Simulation summary

When the indium aluminum oxide InAlO3 in No. 155 is calculated with SevenNet-l3i5+D3(BJ) (machine-learned potential), the G_VRH is 87.34 GPa, the Hill Young's modulus E_H is 228.3 GPa, the elastic constant C11 is 346.7 GPa, the elastic constant C12 is 172.1 GPa, the elastic constant C13 is 118.5 GPa and the elastic constant C33 is 282.6 GPa.
When Sn3S2Se in No. 164 (on the lattice of Pb3S2Se) is calculated with MACE-MPA-0 (machine-learned potential), the G_VRH is 20.15 GPa, the Hill Young's modulus E_H is 50.89 GPa, the elastic constant C11 is 60.34 GPa, the elastic constant C12 is 20.36 GPa, the elastic constant C13 is 25.98 GPa and the elastic constant C33 is 56.50 GPa.
When SrPbSn2O6 in P4/mmm is calculated with MACE-MPA-0 (machine-learned potential), the G_VRH is 81.78 GPa, the Hill Young's modulus E_H is 205.5 GPa, the elastic constant C11 is 260.8 GPa, the elastic constant C12 is 80.30 GPa, the elastic constant C13 is 80.12 GPa and the elastic constant C33 is 262.9 GPa.
We ran MACE-MPA-0 (machine-learned potential) on the niobium tungsten vanadium oxide Nb2WVO8 in No. 12 (remark: not the ground state; doubtful: it relaxed to a cell whose proportions differ from the given one's by over 8%) and found that its G_VRH is 61.04 GPa, its Hill Young's modulus E_H is 161.4 GPa, its polycrystalline Poisson's ratio ν (Hill average) is 0.322, its longitudinal wave speed c_L in a polycrystal is 6.093 km/s, its transverse sound velocity v_t of the polycrystalline aggregate is 3.121 km/s and its Debye temperature (elastic) is 453.2 K.
When the zinc mercury telluride Zn4HgTe5 in No. 44 is calculated with DFT (LDA), the G_VRH is 23.46 GPa, the Hill Young's modulus E_H is 61.35 GPa, the polycrystalline Poisson's ratio ν (Hill average) is 0.308, the longitudinal wave speed c_L in a polycrystal is 3.631 km/s and the transverse sound velocity v_t of the polycrystalline aggregate is 1.914 km/s.
When GeSnN2 in R-3m is calculated with optB88-vdW, the G_VRH is 70.83 GPa, the Hill Young's modulus E_H is 179.4 GPa, the elastic constant C11 is 253.7 GPa, the elastic constant C12 is 82.57 GPa, the elastic constant C13 is 68.32 GPa and the elastic constant C33 is 212.4 GPa.
We ran SevenNet-l3i5 (machine-learned potential) on zinc blende SiC and found that its G_VRH is 124.8 GPa, its Hill Young's modulus E_H is 309.1 GPa, its elastic constant C11 is 296.2 GPa, its elastic constant C12 is 146.6 GPa, its elastic constant C44 is 176.0 GPa and its polycrystalline Poisson's ratio ν (Hill average) is 0.238. Experiment gives it a shear modulus of 168 GPa (β, single crystal, unrelaxed, resolved on {111}<110> slip system, from measured elastic constants), a Young's modulus of 400 GPa (β, ceramic), a C11 of 390 GPa (cubic), a C12 of 142 GPa (cubic), a C44 of 256 GPa (β, single crystal, 298 K) and a Poisson's ratio of 0.14 (3C (β)).
When fcc Ag is calculated with PET-OMat-S (machine-learned potential), the G_VRH is 21.82 GPa, the Hill Young's modulus E_H is 60.44 GPa, the elastic constant C11 is 102.3 GPa, the elastic constant C12 is 79.93 GPa and the elastic constant C44 is 34.02 GPa. In experiments on it, the shear modulus is 30.3 GPa (293 K, isotropic aggregate), the Young's modulus is 82.7 GPa (293 K, isotropic aggregate), the C11 is 124 GPa (single crystal, 300 K), the C12 is 92 GPa (cubic, single crystal, 298 K, adiabatic) and the C44 is 46.1 GPa (single crystal).
When the indium gold antimonide InAu2Sb3 in No. 44 is calculated with PET-MAD-S 1.6 (machine-learned potential), the G_VRH is 12.55 GPa, the Hill Young's modulus E_H is 35.25 GPa, the polycrystalline Poisson's ratio ν (Hill average) is 0.404, the longitudinal wave speed c_L in a polycrystal is 3.005 km/s, the transverse sound velocity v_t of the polycrystalline aggregate is 1.207 km/s and the Debye temperature (elastic) is 133.9 K.
When Mg3CdS2Se2 in No. 156 (at 8 GPa) is calculated with DFT (r2SCAN), the G_VRH is 11.75 GPa, the Hill Young's modulus E_H is 33.71 GPa, the elastic constant C11 is 102.8 GPa, the elastic constant C12 is 80.81 GPa and the elastic constant C13 is 71.14 GPa.
We ran DFT (PBE) on wurtzite InN in P63mc and found that its G_VRH is 51.02 GPa, its Hill Young's modulus E_H is 133.1 GPa, its elastic constant C11 is 187.0 GPa, its elastic constant C12 is 84.80 GPa, its elastic constant C13 is 71.72 GPa and its elastic constant C33 is 191.0 GPa. Experimentally, it has a C12 of 104 GPa (298 K). Experimentally, InN (P63mc) has a C11 of 225 GPa (film, grazing-incidence inelastic x-ray scattering), a C13 of 108 GPa (film, grazing-incidence inelastic x-ray scattering) and a C33 of 265 GPa (film, grazing-incidence inelastic x-ray scattering).
When the gallium lutetium oxide GaLu3O6 in No. 8 is calculated with MACE-MPA-0 (machine-learned potential), the G_VRH is 35.21 GPa and the Hill Young's modulus E_H is 88.79 GPa.
When antifluorite K2Se in No. 225 is calculated with DFT (LDA), the G_VRH is 9.35 GPa, the Hill Young's modulus E_H is 24.35 GPa, the elastic constant C11 is 34.22 GPa, the elastic constant C12 is 13.75 GPa and the elastic constant C44 is 8.80 GPa.
When the Ag-Cu-Ni-Sn compound Ag2Cu3NiSn2 in No. 6 is calculated with MACE-MPA-0 (machine-learned potential), the G_VRH is 24.36 GPa, the Hill Young's modulus E_H is 67.24 GPa, the polycrystalline Poisson's ratio ν (Hill average) is 0.380, the longitudinal wave speed c_L in a polycrystal is 3.696 km/s, the transverse sound velocity v_t of the polycrystalline aggregate is 1.625 km/s and the Debye temperature (elastic) is 217.7 K.
We ran PET-OMat-S (machine-learned potential) on the Ni-Cu-Ag compound NiCu2Ag in No. 123 and found that its G_VRH is 47.22 GPa, its Hill Young's modulus E_H is 127.5 GPa, its elastic constant C11 is 177.2 GPa, its elastic constant C12 is 119.4 GPa, its elastic constant C13 is 129.0 GPa and its elastic constant C33 is 168.4 GPa.
We ran SevenNet-0 (machine-learned potential) on the K-Pb compound KPb2 in No. 227 and found that its G_VRH is 8.65 GPa, its Hill Young's modulus E_H is 22.87 GPa, its elastic constant C11 is 30.92 GPa, its elastic constant C12 is 16.52 GPa, its elastic constant C44 is 9.78 GPa and its polycrystalline Poisson's ratio ν (Hill average) is 0.321.
When the titanium oxide TiO in No. 221 is calculated with PET-OMat-S (machine-learned potential), the G_VRH is 124.8 GPa, the Hill Young's modulus E_H is 313.1 GPa, the elastic constant C11 is 445.6 GPa, the elastic constant C12 is 96.12 GPa, the elastic constant C44 is 99.33 GPa and the polycrystalline Poisson's ratio ν (Hill average) is 0.255.
We ran DFT (PBEsol) on wurtzite InSb (remark: doubtful) and found that its G_VRH is 19.31 GPa, its Hill Young's modulus E_H is 50.54 GPa, its elastic constant C11 is 71.16 GPa, its elastic constant C12 is 35.98 GPa, its elastic constant C13 is 23.69 GPa and its elastic constant C33 is 87.69 GPa. Experimentally, InSb (zincblende, F-43m) has a shear modulus of 24.2 GPa (isotropic polycrystal average) and a Young's modulus of 61.9 GPa (isotropic polycrystal average).
When Nb4CN3 in No. 164 is calculated with SevenNet-0 (machine-learned potential), the G_VRH is 93.76 GPa, the Hill Young's modulus E_H is 253.5 GPa, the elastic constant C11 is 380.9 GPa, the elastic constant C12 is 203.2 GPa, the elastic constant C13 is 235.6 GPa and the elastic constant C33 is 480.4 GPa.
When the magnesium titanium oxide MgTiO3 in No. 148 (on the lattice of MgSiO3) is calculated with DFT (r2SCAN), the G_VRH is 114.6 GPa, the Hill Young's modulus E_H is 308.9 GPa, the elastic constant C11 is 508.6 GPa, the elastic constant C12 is 317.3 GPa and the elastic constant C13 is 239.1 GPa.
When AgF2H in No. 166 is calculated with SevenNet-l3i5 (machine-learned potential), the G_VRH is 4.65 GPa, the Hill Young's modulus E_H is 13.46 GPa, the elastic constant C11 is 46.13 GPa, the elastic constant C12 is 36.94 GPa, the elastic constant C13 is 40.12 GPa and the elastic constant C33 is 58.33 GPa.
When alpha-AlF3 in No. 167 is calculated with DFT (PBE), the G_VRH is 56.64 GPa, the Hill Young's modulus E_H is 110.9 GPa, the elastic constant C11 is 102.4 GPa, the elastic constant C12 is -40.65 GPa and the elastic constant C13 is 21.77 GPa.
When Cr3Si-type Mo3Si is calculated with PET-OMat-S (machine-learned potential), the G_VRH is 133.7 GPa, the Hill Young's modulus E_H is 338.8 GPa, the elastic constant C11 is 483.0 GPa, the elastic constant C12 is 122.3 GPa, the elastic constant C44 is 109.2 GPa and the polycrystalline Poisson's ratio ν (Hill average) is 0.267. As measured, it has a Young's modulus of 295 GPa (A15), a C11 of 505 GPa (single crystal, nanoindentation) and a C44 of 130 GPa (single crystal, nanoindentation).
We ran PET-OMat-S (machine-learned potential) on TaNbC2 in P-6 and found that its G_VRH is 129.4 GPa, its Hill Young's modulus E_H is 332.6 GPa, its elastic constant C11 is 394.3 GPa, its elastic constant C12 is 193.2 GPa, its elastic constant C13 is 140.9 GPa and its elastic constant C33 is 600.9 GPa.
We ran EAM (force field) on CoPtCuNi in P4mm and found that its G_VRH is 56.59 GPa, its Hill Young's modulus E_H is 152.5 GPa, its elastic constant C11 is 246.6 GPa, its elastic constant C12 is 107.1 GPa, its elastic constant C13 is 149.7 GPa and its elastic constant C33 is 195.7 GPa.
When LiCdF3 in Pm-3m is calculated with DFT (r2SCAN), the G_VRH is 51.60 GPa, the Hill Young's modulus E_H is 133.5 GPa, the elastic constant C11 is 201.6 GPa, the elastic constant C12 is 60.60 GPa and the elastic constant C44 is 41.79 GPa.
When the hafnium zirconium titanium nitride Hf3Zr2TiN6 in No. 8 is calculated with MACE-MPA-0 (machine-learned potential), the G_VRH is 133.7 GPa, the Hill Young's modulus E_H is 343.8 GPa, the polycrystalline Poisson's ratio ν (Hill average) is 0.285, the longitudinal wave speed c_L in a polycrystal is 6.614 km/s, the transverse sound velocity v_t of the polycrystalline aggregate is 3.626 km/s and the Debye temperature (elastic) is 532.3 K.
When the sodium lanthanum titanium oxide NaLaTi2O6 in No. 123 is calculated with DFT (PBE), the G_VRH is 92.40 GPa, the Hill Young's modulus E_H is 236.2 GPa, the elastic constant C11 is 316.9 GPa, the elastic constant C12 is 87.34 GPa and the elastic constant C13 is 119.7 GPa.
When rock salt BaO is calculated with PET-OMat-S+D3(BJ) (machine-learned potential), the G_VRH is 38.69 GPa, the Hill Young's modulus E_H is 99.84 GPa, the elastic constant C11 is 140.3 GPa, the elastic constant C12 is 48.89 GPa, the elastic constant C44 is 34.60 GPa and the polycrystalline Poisson's ratio ν (Hill average) is 0.290. When it is measured, the shear modulus is 35.4 GPa, the C11 is 126 GPa, the C12 is 50 GPa, the C44 is 33.7 GPa (experimental value quoted from Madelung's handbook) and the Poisson's ratio is 0.282 (rock salt, 280 K, adiabatic, Hill average of single-crystal constants, ultrasonic pulse).
When In2GaNSb2 in P3m1 is calculated with PET-OMat-S (machine-learned potential), the G_VRH is 16.96 GPa, the Hill Young's modulus E_H is 45.30 GPa, the elastic constant C11 is 64.55 GPa, the elastic constant C12 is 35.35 GPa, the elastic constant C13 is 30.23 GPa and the elastic constant C33 is 95.12 GPa.
When the Ti-Ta-Ni compound TiTaNi4 in No. 216 is calculated with EAM (force field), the G_VRH is 70.30 GPa, the Hill Young's modulus E_H is 184.7 GPa, the elastic constant C11 is 241.0 GPa, the elastic constant C12 is 126.9 GPa and the elastic constant C44 is 80.84 GPa.
We ran SevenNet-0 (machine-learned potential) on the calcium ruthenium oxide Ca3Ru2O7 in No. 139 and found that its G_VRH is 38.50 GPa, its Hill Young's modulus E_H is 106.5 GPa, its elastic constant C11 is 189.1 GPa, its elastic constant C12 is 122.3 GPa, its elastic constant C13 is 129.8 GPa and its elastic constant C33 is 235.4 GPa.